DFT results

PbMg4SeTe4 (No. 139), under 2 GPa
functional: DFT (PBEsol)
remark: without LO-TO splitting
highest phonon wavenumber at q = 0 (without LO–TO splitting): 230 cm^-1

VAl (No. 166)
functional: DFT (PBEsol)
remark: without LO-TO splitting
highest phonon wavenumber at q = 0 (without LO–TO splitting): 348 cm^-1

L21 Co2MnGa, under uniaxial strain of -0.8% in the [110] direction
functional: DFT (PBEsol)
remark: without LO-TO splitting
highest phonon wavenumber at q = 0 (without LO–TO splitting): 273 cm^-1
lab value: Co2MnGa (Fm-3m): highest zone-centre phonon 260 cm⁻¹ (film, room-temperature infrared reflectance and transmittance)

chalcopyrite CuAlS2 (I-42d), -3% biaxial strain in the (110) plane
functional: PET-OMAD-S (machine-learned potential)
remark: without LO-TO splitting
highest phonon wavenumber at q = 0 (without LO–TO splitting): 451 cm^-1
lab value: unstrained CuAlS2 (I-42d): highest zone-centre phonon 446 cm⁻¹ (single crystal, 300 K, Raman scattering)

BeZn2SeTe2 (No. 186), in the unit cell of BeZn2STe2
functional: r2SCAN meta-GGA
remark: without LO-TO splitting
highest phonon wavenumber at q = 0 (without LO–TO splitting): 539 cm^-1

B2NP (No. 122)
functional: DFT (PBEsol)
remark: without LO-TO splitting
highest phonon wavenumber at q = 0 (without LO–TO splitting): 924 cm^-1

InAuSb2 (No. 25)
functional: r2SCAN meta-GGA
remark: doubtful: the cells may differ in a second way, such as a distortion that only some of them made, so their differences needn't come from the stated change; without LO-TO splitting
highest phonon wavenumber at q = 0 (without LO–TO splitting): 142 cm^-1

Pd2FeAu (P4/mmm)
functional: HSE06 hybrid DFT
remark: doubtful: it relaxed to a cell whose proportions differ from the given one's by over 8%; without LO-TO splitting
highest phonon wavenumber at q = 0 (without LO–TO splitting): 241 cm^-1

CsPdBr3 (No. 12), under biaxial strain of +4.5% in the (100) plane
functional: r2SCAN meta-GGA
remark: without LO-TO splitting
highest phonon wavenumber at q = 0 (without LO–TO splitting): 256 cm^-1

Ba2SrZnS4 (No. 10)
functional: r2SCAN meta-GGA
remark: without LO-TO splitting
highest phonon wavenumber at q = 0 (without LO–TO splitting): 276 cm^-1

MnFeIr2 (I-4m2)
functional: HSE06 hybrid DFT
remark: without LO-TO splitting
highest phonon wavenumber at q = 0 (without LO–TO splitting): 280 cm^-1

Ga2Al5P4As3 (No. 160)
functional: PET-MAD-S 1.6 (machine-learned potential)
remark: without LO-TO splitting
highest phonon wavenumber at q = 0 (without LO–TO splitting): 459 cm^-1

MoRh2Zn (No. 47)
functional: DFT (PBEsol)
remark: without LO-TO splitting
highest phonon wavenumber at q = 0 (without LO–TO splitting): 251 cm^-1

RhIn2 (Fm-3m)
functional: BEEF-vdW
remark: without LO-TO splitting
highest phonon wavenumber at q = 0 (without LO–TO splitting): 147 cm^-1

PdGa2 (No. 140)
functional: HSE12s
remark: without LO-TO splitting
highest phonon wavenumber at q = 0 (without LO–TO splitting): 243 cm^-1

InGa4Al2P7 (No. 160)
functional: DFT (PBEsol)
remark: without LO-TO splitting
highest phonon wavenumber at q = 0 (without LO–TO splitting): 463 cm^-1

Fe2Co (I4/mmm), at 16 GPa
functional: MEAM (force field)
remark: without LO-TO splitting
highest phonon wavenumber at q = 0 (without LO–TO splitting): 323 cm^-1

W2B (I4/mcm), +1.5% uniaxial strain along [100]
functional: PET-OMAD-S (machine-learned potential)
remark: without LO-TO splitting
highest phonon wavenumber at q = 0 (without LO–TO splitting): 554 cm^-1

NiAl2 (No. 225)
functional: r2SCAN meta-GGA
remark: without LO-TO splitting
highest phonon wavenumber at q = 0 (without LO–TO splitting): 319 cm^-1

AlB2-type chromium diboride
functional: DFT (PBEsol)
remark: without LO-TO splitting
highest phonon wavenumber at q = 0 (without LO–TO splitting): 949 cm^-1

Al2SSe2 (No. 9)
functional: r2SCAN meta-GGA
remark: without LO-TO splitting
highest phonon wavenumber at q = 0 (without LO–TO splitting): 491 cm^-1

IrNiCu (No. 107), under 7.5 GPa
functional: PET-OMat-S (machine-learned potential)
remark: without LO-TO splitting
highest phonon wavenumber at q = 0 (without LO–TO splitting): 273 cm^-1

rutile germanium dioxide, applied [001]–[110] shear of +1.5%
functional: rigid-ion Morse (force field)
remark: without LO-TO splitting
highest phonon wavenumber at q = 0 (without LO–TO splitting): 975 cm^-1
lab value: unstrained GeO2 (rutile-type, P42/mnm): highest zone-centre phonon 873 cm⁻¹ (300 K, micro-Raman spectroscopy)

Ca8AgAu3 (No. 89)
functional: PET-MAD-S 1.6 (machine-learned potential)
remark: without LO-TO splitting
highest phonon wavenumber at q = 0 (without LO–TO splitting): 189 cm^-1